Calculated properties

Formula  Space group  System  Functional  Remark  Result  experiment
LuIr  P6_3/mmc, hexagonal  +2.4% [0001] uniaxial strain  DFT-HSE06  -  density of states within about 0.2 eV of the Fermi level 0.415 states/eV per atom; mean Fermi velocity 4.008 10⁵ m/s; energy relative to the unstrained cell 2.400 meV/atom; uniaxial stress, positive in tension 1.326 GPa  -
RuAl7  P2/m  -  HSEsol+SOC  -  density of states within about 0.2 eV of the Fermi level 0.341 states/eV per atom  -
Ni4Au  C2/m, monoclinic  lattice parameters set to Pt4Au values  DFT-HSE06  doubtful: the run may have ended in a false, metastable or unconverged electronic or spin state; without LO-TO splitting  top optical phonon 171 cm⁻¹  -
BaCaZn2Ge2  Imm2, orthorhombic  -  DFT-HSE06  -  volume 25.2 Å³ per atom  -
Sr6Ag3AlSn2  C2, monoclinic  -  SevenNet-0 (machine-learned potential)  -  volume 34.4 Å³ per atom  -
CaIn2PbBr6  R3, rhombohedral  -  rev-vdW-DF2  doubtful: it includes the strain energy of another functional's geometry  energy of formation -1.36 eV per atom  -
zinc-blende SrO  F-43m  -  DD-r²SCANH  -  calculated smallest direct gap 6.193 eV  SrO (NaCl type, Fm-3m): smallest direct gap = 5.79 eV (single crystal, 2 K, direct gap at X point)
CaCo2SiSb  I4mm, tetragonal  +2.4% biaxial strain parallel to (001)  DFT-HSE06  -  density of states within about 0.2 eV of the Fermi level 0.234 states/eV per atom; energy relative to the unstrained cell 12.38 meV/atom; mean in-plane stress, positive in tension 4.777 GPa  -
spinel zinc gallate  -  -1.5% [111] uniaxial strain, lateral dimensions fixed  DFT-PBEsol  -  calculated band gap 2.58 eV  -
KCaAt3  P6_3/mmc, hexagonal  -  DFT-r2SCAN  -  lowest optical phonon at the zone centre (negative if imaginary) -35.73 cm⁻¹; mean electronic relative permittivity 3.499; long-wavelength refractive index (mean over directions) 1.871; birefringence (extraordinary less ordinary index) -0.001  -
Ca2Cu3Ga  Cm, monoclinic  -  DFT-HSE06  -  volume 19.8 Å³ per atom  -
BaH2  Pnma  -  DFT-HSE06  -  calculated smallest direct gap 4.360 eV  -
RbAlSiO4  I-4  on the lattice of KAlSiO4  DFT-HSE06  -  calculated band gap 6.49 eV  -
Cs2CdGeCl6  Fm-3m, cubic  -  mBJ  -  mean electron mass 0.38 electron masses  -
MnCoRhSn  Pmmm, orthorhombic  -  optB88-vdW  -  density of states within about 0.2 eV of the Fermi level 0.430 states/eV per atom; mean Fermi velocity 2.916 10⁵ m/s; spin polarisation near the Fermi level 22.77 %; largest spin moment on one atom 3.454 μB  -
L12 Fe3Pt  Pm-3m, cubic  +1.2% biaxial strain parallel to (110)  MEAM (force field)  -  volume 12.8 Å³ per atom  unstrained Fe3Pt (Pm-3m): volume = 12.97 Å³/atom (diffraction)
RhPt2Sn2  P-3m1  -  DFT (LDA)  without LO-TO splitting  top optical phonon 199 cm⁻¹  -
C2INO  P-1, triclinic  -  rVV10  without LO-TO splitting  top optical phonon 2189 cm⁻¹  -
PdAg2Br6  P-31m, trigonal  -  evGW0@r²SCAN  -  calculated band gap 0.73 eV  -
PtPdAgSb  F-43m, cubic  -  AM05  -  calculated band gap 0.00 eV  -
TaNbCo2Si2  P-4m2  +1.5% biaxial strain in the (001) plane  r²SCAN+rVV10  -  energy relative to the unstrained cell 8.092 meV/atom; mean in-plane stress, positive in tension 5.875 GPa  -
Ga7P5As2  R3m  on the lattice of Al7P5As2  DFT-PBEsol  without LO-TO splitting  top optical phonon 374 cm⁻¹  -
Rb6H4IBr  C2/m, monoclinic  -  optB88-vdW  -  calculated smallest direct gap 3.266 eV  -
YScPtPd  F-43m  -  DFT-PBEsol  -  lowest optical phonon at the zone centre (negative if imaginary) 61.89 cm⁻¹  -